Compound & Space group & System & experiment & Method & Remark & Result \\
\hline
rock salt CaO & - & -2.4% (110) biaxial strain & unstrained CaO (Fm-3m): volume = 13.94 Å³/atom (298 K, diffraction) & HSE12 & - & cell volume per atom 13.3 Å^3/atom \\
C$_{12}$H$_{10}$P$_{2}$Te$_{2}$ & No. 1 & P = 4 GPa & - & SOGGA11-X & - & calculated smallest valence-to-conduction band gap at the same k-point 2.714 eV \\
GaPdPtZn & No. 99 & - & - & LDA & - & formation enthalpy -0.63 eV atom⁻¹ \\
Cs2CuF4 & I4/mmm & - & - & PBEsol+DMFT & - & largest screened d-shell local moment in the paramagnetic phase 0.957 Bohr magnetons; largest unscreened (instantaneous) d-shell local moment 0.980 Bohr magnetons \\
CdGeNa$_{2}$Se$_{3}$Te & No. 8 & - & - & r2SCAN & - & formation enthalpy -0.75 eV atom⁻¹ \\
NbO$_{8}$TaV$_{2}$ & No. 35 & FM state & - & r2SCAN & - & unit cell dimension a 6.613 Å; b-axis length 6.618 Å; cell parameter along the c axis 6.057 Å; density 6.311 g cm⁻³; average distance from each atom to its closest neighbor 1.963 Å \\
Ti2PtNiSi2 & R3m & +1.2% uniaxial strain along [11-20] & - & r2SCAN & - & average lateral strain -0.325 % \\
C$_{3}$Ge$_{3}$Si$_{5}$Zr & No. 156 & - & - & PBEsol & doubtful & near-Fermi-level density of states (DOS, window half-width ≈ 0.4 eV) 0.360 states/eV per atom \\
AsSb & No. 225 & - & - & LDA (VWN) & doubtful: it includes the strain energy of another functional's geometry & total energy with respect to the C2/m structure 10.46 meV atom⁻¹ \\
Al3Ga3P2As4 & P3m1 & - & - & GFN1-xTB (tight binding) & without LO-TO splitting & top zone-centre optical mode 392 cm^-1 \\
Bi$_{2}$Ge$_{2}$Se$_{5}$ & - & two-dimensional crystal, under an in-plane biaxial strain of +0.5% & - & sX-LDA & - & calculated smallest valence-to-conduction band gap at the same k-point 1.019 eV \\
Ag$_{7}$Co$_{3}$ & No. 12 & - & - & MACE-MPA-0 (machine-learned potential) & - & lowest zone-centre optic mode frequency (negative when imaginary) 58.97 cm^-1 \\
CoMnO$_{4}$ & No. 4 & - & - & rVV10 & doubtful & formation enthalpy -1.41 eV atom⁻¹ \\
AlB$_{2}$InN$_{4}$ & No. 156 & - & - & r2SCAN & doubtful & mean electronic dielectric constant ε$_{∞}$ 5.692; n$_{avg}$ (long-wavelength limit, mean over directions) 2.386 \\
Al$_{5}$As$_{3}$InP$_{3}$ & No. 156 & - & - & HSE06 & - & calculated electronic band gap 1.31 eV \\
Ag$_{3}$Au$_{4}$In$_{3}$Sn$_{2}$ & No. 160 & - & - & PET-OMat-S (machine-learned potential) & - & cell volume per atom 23.7 Å^3/atom \\
As$_{4}$ReRh$_{3}$ & No. 6 & - & - & HSEsol & - & calculated electronic band gap 0.00 eV \\
Br$_{4}$SW & No. 2 & at the lattice parameters of WSCl$_{4}$ & - & HSE06+D3(BJ) & - & calculated electronic band gap 1.84 eV \\
Hg$_{6}$PbSe$_{8}$Zn & No. 6 & - & - & M05 & - & calculated electronic band gap 1.41 eV \\
chalcopyrite CuGaS$_{2}$ & - & uniaxial strain ε = +1.5% along [100] & unstrained CuGaS2 (I-42d): electron mass = 0.13 m_e (phase-shift-difference) & LDA & - & m$_{e}$* 0.14 m₀ \\
Hf$_{2}$Se$_{10}$TiZr$_{2}$ & No. 160 & - & - & vdW-DF & - & near-Fermi-level density of states (DOS, window half-width ≈ 0.4 eV) 0.472 states/eV per atom \\
CrN$_{2}$W & No. 8 & - & - & PBEsol & - & minimum distance from N to its nearest neighbors 2.080 Å; d$_{max}$ from N to its first coordination shell 2.129 Å \\
MnRu5Si4 & P4/mmm & - & - & r2SCAN & not the ground state & density 8.851 g cm⁻³; average distance from each atom to its closest neighbor 2.497 Å; unit cell dimension a 2.922 Å; cell parameter along the c axis 14.78 Å; ⟨d⟩ from the Mn site to its 14 NNs 2.768 Å \\
Nb2NiAl3 & R-3m & - & - & HSE06 & - & cell volume per atom 14.7 Å^3/atom \\